DFT results

crystal, symmetry, theory, result, measured
tetragonal LaVO4, I41/amd, GGA-PBE, average volume per atom 15.5 A^3/atom, "LaVO4 (P21/c): volume 13.90 Å³/atom (293 K, diffraction)"
KHg₂Cl₃, "P4/nmm, #129", HSE, calculated E_gap 1.77 eV, -
CsBaI₃, "Pnma, #62", GGA-PBE, average volume per atom 56.8 A^3/atom, -
RbPdAuCl₄, "P2₁/c, #14", r²SCAN, average volume per atom 27.9 A^3/atom, -
NiWN₂, "P6₃/mmc, #194", r²SCAN, site magnetic moment (max.) 1.51 μ_B; magnitude of the spin polarisation P at the Fermi energy 0.0 %; FM stabilisation energy against the most favourable competing order -31.8 meV per magnetic atom, -
Co2NiGa, I-4m2, GGA-PBE, average volume per atom 11.5 A^3/atom, -
K2LiInF6, P-3m1, PBE0, calculated minimum direct band gap 8.26 eV; crystal density 3.25 g/cc; energy relative to competing phases 71 meV/atom, -
CuGaCl₄, "P4̄2c, #112", GGA-PBE, magnetic moment per atom 0.00 μ_B/atom, -
BaPd(IO3)4, P1, HSE, calculated minimum direct band gap 3.92 eV, band gap 1.97 eV (UV-vis diffuse reflectance)
MnI2, Pnma, r2SCAN+U+rVV10, calculated minimum direct band gap 2.87 eV, "MnI2 (P-3m1): band gap 4.4 eV (film, 1 layer, scanning tunnelling microscopy and spectroscopy)"
CoFeSc2O6, R3, GGA-PBE, site magnetic moment (max.) 3.50 μ_B; Js 0.00 T; FM stabilisation energy against the most favourable competing order -6 meV per magnetic atom, -
ordered CoTe₀.₅Se₀.₅, "P4mm, #99", r2SCAN+rVV10, site magnetic moment (max.) 1.56 μ_B; Js 0.00 T; magnitude of the spin polarisation P at the Fermi energy 0.0 %; FM stabilisation energy against the most favourable competing order -26 meV per magnetic atom, -
Ho₃HgN, "Cmcm, #63", r²SCAN, average volume per atom 21.6 A^3/atom, -
Ir₂Si, "Pnma, #62", r²SCAN, crystal density 16.98 g/cc; energy relative to competing phases 75 meV/atom; atomization energy per atom 6.80 eV atom⁻¹; density of states at the Fermi energy 0.45 per eV per atom, density 17.066 g/cm³ (X-ray)
NaZnBO₃, "C2/c, #15", HSE, formation energy -1.99 eV atom⁻¹, -
CaTaF7, Imma, r²SCAN, magnetic moment per atom 0.00 μ_B/atom, -
U₂O₃Cl₄, "C2/m, #12", r2SCAN+rVV10, G 19 GPa; elastic modulus (E) 47 GPa, -
TaVO4, I41md, GGA-PBE, formation energy -2.60 eV atom⁻¹, -
K₂RuN₂, "I4/mmm, #139", GGA-PBE, formation energy 0.49 eV atom⁻¹, -
Be4SiN4, Pmm2, "diffusion Monte Carlo on cohesion (with LDA's fixed nodes, against r2SCAN)", change in cohesive energy on going from DFT to diffusion QMC -0.16 eV atom⁻¹, -
Zr6CuBi2, P-62m, r²SCAN, crystal density 8.46 g/cc; energy relative to competing phases -36 meV/atom; atomization energy per atom 5.10 eV atom⁻¹; density of states at the Fermi energy 0.76 per eV per atom, -
Pb₂HgTiO₅, "P4mm, #99", r²SCAN, crystal density 8.72 g/cc; energy relative to competing phases 122 meV/atom; atomization energy per atom 4.42 eV atom⁻¹, -
K₂CuInCl₆, "Fm3̄m, #225", r2SCAN+rVV10, magnetic moment per atom 0.00 μ_B/atom, -
SrEuAs, "I4/mmm, #139", r²SCAN, magnetic moment per atom 2.54 μ_B/atom, -